{"compound": "CsScS2", "space_group": "R-3m", "method": "hybrid DFT (HSE06)", "computed Eg^dir [eV]": 3.464}
{"compound": "strontium pyroantimonate (Sr2Sb2O7)", "space_group": "Imma", "system": "-0.8% biaxial strain parallel to (001)", "method": "HLE17", "computed Eg^dir [eV]": 2.288}
{"compound": "ZnGa2GeN4", "space_group": "Pmm2", "expt.": "ZnGa2GeN4 (alloy, P63mc): band gap 3.02 eV", "method": "DFT-PBEsol", "computed Eg^dir [eV]": 0.495}
{"compound": "InGa2P2As", "space_group": "I-4m2", "method": "evGW0@r2SCAN", "computed Eg^dir [eV]": 1.739}
{"compound": "Ba2Sr2P2O", "space_group": "I4/mmm", "system": "+2% biaxial strain parallel to (001)", "method": "evGW0@r2SCAN", "computed Eg^dir [eV]": 1.513}
{"compound": "Mg3HgO4", "space_group": "Pmm2", "method": "TASK", "computed Eg^dir [eV]": 2.107}
{"compound": "GeSi3O8", "space_group": "Cmmm", "method": "hybrid DFT (HSE06)", "computed Eg^dir [eV]": 6.130}
{"compound": "BaFCl", "space_group": "P4/nmm", "method": "GW (G0W0@HSE06)", "computed Eg^dir [eV]": 8.540}
{"compound": "AgCd2GaSe4", "space_group": "I-4", "expt.": "AgCd2GaSe4 (Pmn21): band gap 1.7 eV (293 K, optical absorption edge)", "method": "DD-r2SCANH", "computed Eg^dir [eV]": 1.511}
{"compound": "CsK4Cl5", "space_group": "Immm", "method": "hybrid DFT (HSE06)", "computed Eg^dir [eV]": 6.275}
{"compound": "LuScB2O6", "space_group": "R-3", "system": "fixed LuAlB2O6 cell", "method": "DD-RSH-CAM", "computed Eg^dir [eV]": 9.540}
{"compound": "RbGaH4", "space_group": "F-43m", "system": "+0.5% biaxial strain parallel to (111)", "method": "DFT (LDA)", "computed Eg^dir [eV]": 4.656}